Calculated properties

Within G0W0 with spin-orbit coupling, monoclinic Zn2Hg2TeSe3 (C2, monoclinic) is found to have a theoretical band gap of 0.74 eV.
Within r2SCAN meta-GGA, orthorhombic Mo2V3B6 (Cmmm, orthorhombic) is found to have a volume of 9.2 Å³ per atom.
Within r2SCAN meta-GGA, hexagonal Sn6Fe6Sc (P6/mmm, hexagonal) is found to have an energy of formation of -0.06 eV per atom.
Within DFT (PBEsol), orthorhombic Fe2Er3Si3 (Cmcm, orthorhombic) is found to have a bulk modulus of 117 GPa.
Within r2SCAN meta-GGA, tetragonal NbBa2O4 (I4/mmm, tetragonal) is found to have a net moment of 0.00 μB per atom.
The (10-10) surface of TiVGeC (P63mc) was studied in r2SCAN meta-GGA, where its surface energy equals 1.76 J/m².
Within HSE06 hybrid DFT, wurtzite-derived MgGeN2 is found to have a theoretical least direct gap of 4.14 eV. As measured, MgGeN2 (Pna21) has a band gap of 4.28 eV (film, optical transmittance).
Within a fit to the RPA's screening (on r²SCAN's bands), GaAl3N4 (Pm) is found to have an inverse range of the screening of 1.40 Å⁻¹.
Within r²SCAN+U, monoclinic WHg2O4 (C2/c, monoclinic) is found to have an energy of formation of -1.45 eV per atom. As measured, WHg2O4 (phase not stated) has a formation enthalpy of -958 kJ/mol (298 K).
Within r²SCAN+rVV10, the (110) surface of HgCd2Te2S (Cmc21) is found to have an ionization potential of 5.67 eV.
The (11-20) facet of trigonal MnZn4S5 (P3m1, trigonal) was studied in r2SCAN meta-GGA, where its surface energy equals 0.51 J/m².
Within HSE06 hybrid DFT, monoclinic HgCu2SiSe2S2 (C2, monoclinic) is found to have a theoretical band gap of 1.23 eV.
Sc12Co6Ga (Im-3) was studied in r2SCAN meta-GGA, where its shear modulus equals 41 GPa and its Young's modulus equals 104 GPa.
Within r2SCAN meta-GGA, the (211) facet of AlMnCu2 Heusler alloy (Fm-3m, cubic) is found to have a surface energy of 1.76 J/m².
Sc2NiSi (P21/m) was studied in r2SCAN meta-GGA, where its shear modulus equals 56 GPa and its Young's modulus equals 142 GPa.
orthorhombic Te2SeO7 (Pmn21, orthorhombic) was studied in r2SCAN meta-GGA, where its volume equals 15.7 Å³ per atom.